Simulation summary

| formula | space group | theory | volume [Å³/atom] | experiment |
|---|---|---|---|---|
| Zr₂Ag | I4/mmm | PBEsol | 20.6 | volume = 21.08 Å³/atom (diffraction) |
| BaAg₂SnS₄ | I222 | LDA | 23.3 | volume = 24.78 Å³/atom (diffraction) |
| BaNiF₄ (barium nickel fluoride) | Cmc2₁ | r2SCAN+D3 | 14.3 | volume = 14.59 Å³/atom (296 K, diffraction) |
| GdAg₂ | I4/mmm | PBE | 22.4 | volume = 21.84 Å³/atom (diffraction) |